Calculated properties

Within MACE-MPA-0 (a learned potential that was trained on PBE), at its own relaxed structure and not DFT's, rutile zinc fluoride is found to have a volume of 12 Å³ per atom. In the lab, it shows a volume of 11.56 Å³/atom (293 K, diffraction).

ilmenite cobalt(II) titanate was studied in optB86b-vdW (remark: the same as without the splitting, since it is a metal in optB86b-vdW), where its highest phonon at Γ with LO-TO splitting equals 646 cm⁻¹.

Within r2SCAN meta-GGA, L12 scandium trialuminide is found to have a cohesive energy of 4.18 eV per atom.

Within DFT-LDA, L12 Mn3Ir (Pm-3m) is found to have a spin moment of Mn of 1.73 μB. As measured, it has an ordered moment of 2.6 μB (L12 (AuCu3 type), for Mn).